Calculations on HfSnO4 in P-3m1 (-1% biaxial strain parallel to (0001)) with GW (G0W0@PBE) yield a computed direct gap Eg,dir of 4.110 eV.
Calculations on Al3P2As in P3m1 with r²SCAN+D3(BJ) yield a computed direct gap Eg,dir of 2.915 eV.
With r²SCAN, we obtain for FePI in Pmn21 (on the lattice of FeAsI) a computed direct gap Eg,dir of 0.862 eV.
Calculations on InAlPAs in Pm (+1.5% uniaxial strain along [010]) with r²SCAN yield a computed direct gap Eg,dir of 1.515 eV.
With PBEsol, we obtain for Tl4SnS4 in P-43m a computed direct gap Eg,dir of 1.277 eV. In experiments on Tl4SnS4 (P21/c), the band gap is 1.31 eV.
With HSE06, we obtain for InGa2As3 in I-4m2 a computed direct gap Eg,dir of 0.902 eV.
With HSE06@PBE, we obtain for thortveitite-type Mg2As2O7 a computed direct gap Eg,dir of 5.322 eV.
Calculations on natrite (Na2CO3) (+2.4% biaxial (001) strain at constant perpendicular cell length) with LDA yield a computed direct gap Eg,dir of 4.095 eV.
With PBE, we obtain for YSc2AlN4 in I4/mmm (+3% [100] uniaxial strain) a computed direct gap Eg,dir of 0.342 eV.
With PBE0@PBE, we obtain for TaNbO5 in P2_1/m (+1.2% [010] uniaxial strain) a computed direct gap Eg,dir of 4.561 eV.
With PBE0, we obtain for CuInF4 in C2/m (remark: doubtful: the step to a band edge, which was taken from another method's bands, may not hold here) a computed direct gap Eg,dir of 1.765 eV.
With HSE06@PBE, we obtain for InGa3N4 in Cm (-1% biaxial strain parallel to (100)) a computed direct gap Eg,dir of 1.982 eV. As measured, In0.25Ga0.75N (alloy, wurtzite, P63mc) has a band gap of 2.71 eV (film, spectroscopic ellipsometry).
With HSE06@PBE, we obtain for Al2SeS in R3m a computed direct gap Eg,dir of 3.267 eV.
With HSE06, we obtain for GeHf2O6 in C222 (-1% biaxial strain parallel to (100)) a computed direct gap Eg,dir of 6.004 eV.
With HSEsol, we obtain for diamond-cubic Ge in Fd-3m a computed direct gap Eg,dir of 0.292 eV.
Calculations on zinc-blende BP in F-43m (-1.5% uniaxial strain along [111], other dimensions held) with GW (G0W0@PBE) yield a computed direct gap Eg,dir of 4.168 eV. Experiment gives BP (F-43m) a smallest direct gap of 4.25 eV (film, photo- and electroreflectance).
With GW (G0W0@PBE), we obtain for KAlMo2O8 in P-3m1 (P = 6 GPa) a computed direct gap Eg,dir of 6.413 eV.
With WC, we obtain for FeSi-type OsSi in P2_13 a computed direct gap Eg,dir of 0.560 eV. Measurements on OsSi (P213) find a band gap of 0.34 eV (cubic FeSi type, 300 K).
With WC, we obtain for cubic SrTiO3 in Pm-3m a computed direct gap Eg,dir of 2.186 eV. When SrTiO3 (Pm-3m) is measured, the smallest direct gap is 3.77 eV (cubic perovskite, single crystal, 300 K, spectroscopic ellipsometry).
Calculations on Ga5AlP6 in Cm (+1.5% biaxial strain parallel to (001)) with HSE06@PBE yield a computed direct gap Eg,dir of 2.062 eV.
With SCAN, we obtain for BaMg2P2 in P-3m1 (+2.4% biaxial strain in the (10-10) plane, other dimensions held) a computed direct gap Eg,dir of 2.061 eV.
Calculations on cadmoselite (CdSe) (-1.5% [11-20] uniaxial strain) with LDA yield a computed direct gap Eg,dir of 0.423 eV. When CdSe (P63mc) is measured, the band gap is 1.75 eV (n-type).
With GW (G0W0@PBEsol), we obtain for Na3ScF6 in Fm-3m a computed direct gap Eg,dir of 9.452 eV.
With PBE, we obtain for Ca3Sc2N4 in C2/c a computed direct gap Eg,dir of 2.419 eV.